How well do first-principles methods describe PrAlO3 (R-3c)?

Lattice constant a. Calculations give 5.316 Å with DFT (PBEsol), 5.345 Å with PBE0, 5.346 Å with hybrid DFT (HSE06), 5.334 Å with MS2, 5.36 Å with vdW-DF3-opt2, 5.407 Å with BEEF-vdW, 5.34 Å with SCAN, 5.381 Å with optB88-vdW, 5.348 Å with DFT (r2SCAN), 5.366 Å with DFT (PBE), 5.365 Å with PBE+D3, 5.294 Å with DFT-LDA, 5.448 Å with RPBE and 5.345 Å with AM05. Measurements give 5.334 Å (rhombohedral, hexagonal cell), 5.35 Å (diffraction) and 5.334 Å (neutron powder diffraction).

Lattice constant c. Calculations give 13.2 Å with RPBE, 13 Å with rev-vdW-DF2, 12.99 Å with revTPSS, 12.83 Å with DFT-LDA, 13.08 Å with B3LYP, 12.96 Å with hybrid DFT (HSE06), 13.12 Å with BEEF-vdW, 12.99 Å with revPBE+D3, 12.98 Å with DFT (r2SCAN), 12.98 Å with vdW-DF3-opt2, 13.03 Å with DFT (PBE), 12.93 Å with r²SCAN0, 12.85 Å with DFT (PBEsol) and 12.96 Å with PBE0. Measurements give 13.047 Å (diffraction).

Static dielectric constant. Calculations give 23.5 with hybrid DFT (HSE06), 22.8 with r²SCAN+D3, 22.8 with r²SCANh, 28.8 with revPBE, 21.8 with r²SCAN0, 29.5 with BLYP, 26.7 with DFT (PBE), 23.4 with PBE0, 22.7 with r²SCAN+rVV10, 23.6 with DFT (r2SCAN), 22.8 with DFT-LDA, 23.9 with revPBE+D3, 24.3 with DFT (PBEsol) and 24.3 with PBE+D3. Measurements give 25 (approximate), 23.2 (at microwave frequency) and 23 (perovskite, ceramic, at microwave frequency).

Volume. Calculations give 10.69 Å³/atom with PBE0, 10.69 Å³/atom with hybrid DFT (HSE06), 11.14 Å³/atom with rVV10, 10.38 Å³/atom with DFT-LDA, 10.95 Å³/atom with LAK, 10.72 Å³/atom with DFT (r2SCAN), 10.67 Å³/atom with r²SCAN+rVV10, 10.9 Å³/atom with optB88-vdW, 10.47 Å³/atom with DFT (PBEsol), 10.67 Å³/atom with AM05, 10.62 Å³/atom with MS2, 11.03 Å³/atom with DFT (PBE), 10.81 Å³/atom with PBEsol, at 300 K with vibrations, on the crystal relaxed again in that and 10.68 Å³/atom with r²SCANh. In the lab it is 10.78 Å³/atom (diffraction).